DFT results

Measurements on unstrained NbS (P63/mmc) find a volume of 15.42 Å³/atom (diffraction). When NiAs-type NbS (P63/mmc) (-0.75% uniaxial strain along [11-20]) is calculated with MACE-MPA-0 (machine-learned potential), the volume is 15.7 Å³/atom.
In experiments on unstrained Sr3GeO (Pnma), the volume is 25.73 Å³/atom (diffraction). When Sr3GeO (Pnma) (+1.5% biaxial strain in the (001) plane) is calculated with CHGNet 0.3.0+D3(BJ) (machine-learned potential), the volume is 25.8 Å³/atom.
We ran PET-OMAD-S+D3(BJ) (machine-learned potential) on SnGe3O8 (No. 12) (+1% [100] uniaxial strain) and found that its volume is 10.0 Å³/atom.
When Y2In4O9 (No. 8) (+1% (001) biaxial strain) is calculated with PBEsol, the volume is 12.9 Å³/atom.
When Tl2LiMnH6 (No. 164) (2 GPa) is calculated with MACE-MPA-0 (machine-learned potential), the volume is 11.9 Å³/atom.
We ran rev-vdW-DF2 on InSiTe3 (No. 162) (-0.5% (0001) biaxial strain) and found that its volume is 31.1 Å³/atom.
When SnGeSe2 (No. 166) (+2% [11-20] uniaxial strain) is calculated with r2SCAN, the volume is 24.8 Å³/atom.
When CdZnTiSe4 (No. 82) is calculated with PBEsol, the volume is 25.6 Å³/atom.
When TiPtNiGa (No. 216) is calculated with PET-OMat-S (machine-learned potential), the volume is 14.2 Å³/atom.
When Pb2CdSn2S5 (R-3m) (+0.5% biaxial strain in the (0001) plane) is calculated with PBEsol, the volume is 23.7 Å³/atom.
When W5Ta (P4/mmm) is calculated with EAM (force field), the volume is 16.1 Å³/atom.
Measurements on unstrained WNi4 (I4/m) find a volume of 11.67 Å³/atom (diffraction). When WNi4 (I4/m) (+3% biaxial strain in the (110) plane) is calculated with PBEsol, the volume is 11.6 Å³/atom.
When UPt2Sn (P63/mmc) (+2.4% biaxial strain in the (0001) plane) is calculated with PET-OMat-S (machine-learned potential) (remark: doubtful: it relaxed to a cell whose proportions differ from the given one's by over 8%), the volume is 22.7 Å³/atom.
When Fe2Pd3Ni3 (No. 47) (-1% (001) biaxial strain) is calculated with LDA, the volume is 11.9 Å³/atom.
In the lab, unstrained AgCNS (Pnnm) shows a volume of 20.16 Å³/atom (diffraction). We ran PET-OMat-S (machine-learned potential) on orthorhombic AgCNS (No. 58) (+3% (001) biaxial strain) and found that its volume is 22.8 Å³/atom.
Measurements on unstrained TiCo3 (Pm-3m) find a volume of 11.80 Å³/atom (diffraction). When L12 TiCo3 (Pm-3m) (-3% biaxial strain in the (110) plane) is calculated with r2SCAN (remark: doubtful), the volume is 11.1 Å³/atom.